PBEsol run on SrCo2As2 (strontium cobalt arsenide) (I4/mmm, #139) finished: magnetic moment = 0.18 μB per atom
PW91 run on BaCuCoAs2 (I-4m2) finished: magnetic moment = 0.21 μB per atom
r²SCAN+rVV10 run on Rb4MoSe2S2 (Cmm2, #35) finished: magnetic moment = 0.22 μB per atom
PBE run on (110) C1b NiMnSb surface, 8.4 Å film finished: magnetic moment = 1.33 μB per atom
PBE run on CrVO4 (chromium vanadium oxide) (I41md, #109), (110) surface plane, 6.8 Å film finished: magnetic moment = 0.50 μB per atom
PBEsol run on D019 MoCo3 finished: magnetic moment = 0.15 μB per atom
LDA run on (100) C38-type MnAlGe surface, 7.7 Å film finished: magnetic moment = 0.85 μB per atom
PBE run on NiPd intermetallic (R-3m, #166), (11-20) surface plane, 6.6 Å film finished: magnetic moment = 0.52 μB per atom
r2SCAN run on V2Sn2S6TeSe (P3m1, #156) finished: magnetic moment = 0.18 μB per atom
PBE run on MnBi2Se2Te2 (R-3m), sheet, 1 layer finished: magnetic moment = 0.71 μB per atom
LDA run on VCrP2Se8 (C2, #5), 2D slab, 2 layers finished: magnetic moment = 0.40 μB per atom
AM05 run on LiTi2S4 (lithium titanium sulfide) (Fd-3m, #227) (remark: doubtful) finished: magnetic moment = 0.00 μB per atom
LDA run on MnPS3 (C2/m, #12), 2D slab, 1 layer (remark: not the ground state) finished: magnetic moment = 0.95 μB per atom
PBEsol run on NiPt (R-3m) finished: magnetic moment = 0.51 μB per atom [experimental value: Ni0.5Pt0.5 (alloy, Fm-3m): saturation moment per atom 0.22 μB (average moment per atom)]
PBEsol run on Fe2Ni3 intermetallic (R-3m, #166) finished: magnetic moment = 1.37 μB per atom [experimental value: Fe0.4Ni0.6 (alloy, Fm-3m): saturation moment per atom 1.45 μB]
r2SCAN run on EuO (europium oxide), (110) surface slab, about 9 Å thick, with Ce for the outermost Eu finished: magnetic moment = 2.46 μB per atom